FeNbF6 (P-1): calculated and measured properties

Volume
- calculated, r²SCAN+U: 14.27 Å³/atom
- calculated, r²SCAN: 14.38 Å³/atom
- measured: 14.43 Å³/atom (diffraction)
- measured: 14.52 Å³/atom (diffraction)